First-principles data

Crystal & Space group & Case & Method & Remark & Result & measured \\
\hline
tungsten carbide (WC) & Fm-3m & - & PW91 & - & electronic DOS in a window of about ±0.4 eV centered on the Fermi energy 0.512 states/eV per atom & - \\
γ-InSe & R3m & - & HSE06@PBE & - & calculated largest energy gap near the Fermi level 0.866 eV; calculated energy gap between occupied and unoccupied states 0.866 eV & band gap = 1.26 eV (γ, single crystal, 300 K, direct) \\
arsenic trioxide (As₂O₃) & P2₁/c & two-dimensional crystal, 1L & PBE+D3(BJ) & - & cleaving energy 0.28 J m-2 & - \\
ordered AlP₀.₅As₀.₂₅Sb₀.₂₅ & R3m & neutral antisite phosphorus on the aluminum sublattice (P_Al) (next to 1 As and 3 Sb), 32-atom supercell, referenced to the pure elements & WC & doubtful: it includes the strain energy of another functional's geometry & defect formation energy 1.54 eV & - \\
LiAg₃O₂ & Ibam & - & MACE-MPA-0 (machine-learned potential) & - & volume 14.6 Å3/atom & volume = 14.10 Å³/atom (diffraction) \\
MnNbBr6 & P-31m & - & rev-vdW-DF2 & - & largest atomic spin magnetic moment 4.108 Bohr magnetons & - \\
WCuAl4 & Cmme & (110) surface, 9.0 Å film & r2SCAN+SOC & - & work function Φ 4.26 eV & - \\
RuB2-type osmium diboride & - & - & DFT-PBE & - & electronic DOS in a window of about ±0.4 eV centered on the Fermi energy 0.227 states/eV per atom & - \\
La₂CuSi₃ & P-6m2 & - & DFT-PBE & - & electronic DOS in a window of about ±0.4 eV centered on the Fermi energy 0.518 states/eV per atom & - \\
rock-salt potassium fluoride(110) surface & - & 5.6 Å thick film & SevenNet-0 (machine-learned potential) & - & surface energy σ 0.44 J m-2 & - \\
YAlInN₃(11-20) surface & P3m1 & 6.5 Å thick film & PET-OMAD-S (machine-learned potential) & - & surface energy σ 1.63 J m-2 & - \\
yttrium hexaboride (YB₆) & Pm-3m & (111) facet, 11.8 Å thick film & DFT-PBEsol & - & work function Φ 4.37 eV & YB6 (Pm-3m): work function = 2.22 eV (Richardson work function, thermionic emission) \\
ordered Na₀.₅Li₀.₅CrF₄ & Immm & - & HSEsol & - & largest atomic spin magnetic moment 2.387 Bohr magnetons & - \\
Ba₂ZrNbO₆ & P4/mmm & neutral barium vacancy defect (Vac_Ba), 30-atom supercell, referenced to the pure elements & SevenNet-0 (machine-learned potential) & - & defect formation energy 2.45 eV & - \\
YCu & Pm-3m & (110) surface, 14.7 Å film & DFT-PBEsol & - & work function Φ 3.30 eV & - \\
ordered PbS₀.₅Se₀.₅ & P3m1 & neutral antisite sulfur on the selenium sublattice (S_Se), calculated in a cell of 36 atoms & DFT-HSE06 & - & calculated largest energy gap near the Fermi level 1.692 eV; calculated energy gap between occupied and unoccupied states 1.692 eV & undoped PbS0.5Se0.5 (alloy, Fm-3m): band gap = 0.33 eV (300 K) \\
ordered Mg₀.₅Cd₀.₅Te(11-20) surface & R3m & 7.0 Å thick film & r2SCAN+rVV10 & - & conduction band minimum below the vacuum level 3.51 eV & - \\
GST124 (GeSb₂Te₄) & R-3m & substitutional gallium impurity at the germanium site (Ga_Ge), 1 out of 4 & DFT-r2SCAN & - & a 4.301 Å; lattice constant c 39.00 Å; avg. dopant–NN distance (6 neighbors) 2.922 Å; ΔV/V (per-atom volumes) -0.356 % & - \\
CaMgGe4O10 & P1 & - & DFT-PBE & - & CBM effective mass 0.31 m₀ & - \\
rock-salt aluminum nitride & - & - & PBE+D4 & - & calculated E_gap 4.57 eV & AlN (phase not stated): band gap = 6.2 eV (extrapolated to 0 K, Varshni fit) \\
aluminum arsenide (AlAs) & - & slab cut parallel to the (110) plane, ~14 Å thick, outermost As replaced by Sb & DFT-PBEsol & - & conduction band minimum below the vacuum level 4.53 eV & - \\
Ga₂CS(11-20) surface & R3m & 5.3 Å thick film & DFT-PBE & - & E_vac − E_VBM 4.91 eV & - \\
yttrium tantalate (YTaO₄) & P2₁ & - & r2SCAN+D3(BJ)-ATM & - & volume 11.8 Å3/atom & YTaO4 (P2/c): volume = 12.21 Å³/atom (diffraction) \\
rock-salt ZnO & Fm-3m & (001) surface, 10.7 Å film & PW91 & - & conduction band minimum below the vacuum level 4.29 eV & ZnO (P63mc): electron affinity = 4.35 eV (approximate) \\
rhombohedral antimony telluride & R-3m & neutral antimony vacancy defect (Vac_Sb), 35-atom simulation cell, +2% equibiaxial strain parallel to (0001) & PBE+D3 & - & calculated energy gap between occupied and unoccupied states 0.000 eV & - \\
SnZnSi₂O₆(001) surface & C2/c & 5.1 Å thick film & DFT-r2SCAN & - & surface energy σ 0.69 J m-2 & - \\
SnCd₂Se₂Te(11-20) surface & P-3m1 & 6.3 Å thick film & MACE-MPA-0 (machine-learned potential) & - & surface energy σ 0.34 J m-2 & - \\
magnesium diselenite (MgSe₂O₅) & Pbcn & neutral magnesium vacancy defect (Vac_Mg), 32-atom supercell, referenced to the pure elements & MACE-MPA-0 (machine-learned potential) & - & defect formation energy 7.77 eV & - \\
ordered BiSbSe₀.₅TeS₁.₅ & - & two-dimensional crystal & revPBE+D3(BJ) & doubtful: it includes the strain energy of another functional's geometry & ΔE_mix vs. isostructural 2D Bi₂Sb₂SeTe₅ and 2D Bi₂Sb₂SeS₅ -1.370 meV/atom & - \\
InTe & - & I substituting for Te in a sheet, 25% I & DFT-PBE & - & height difference Δz between the highest and lowest atoms 5.949 Å; avg. dopant–NN distance (3 neighbors) 3.122 Å; relative variation of the area per atom 5.649 % & - \\
RbBa₃ & P6₃/mmc & - & DFT (LDA) & - & volume 58.4 Å3/atom & - \\
TiNbRu₂ & Fm-3m & neutral antisite titanium on the ruthenium sublattice (Ti_Ru), calculated in a cell of 32 atoms & DFT-PBEsol & - & average outward movement of the atoms coordinating the defect site -0.011 Å; largest atomic shift in the host crystal 0.026 Å & - \\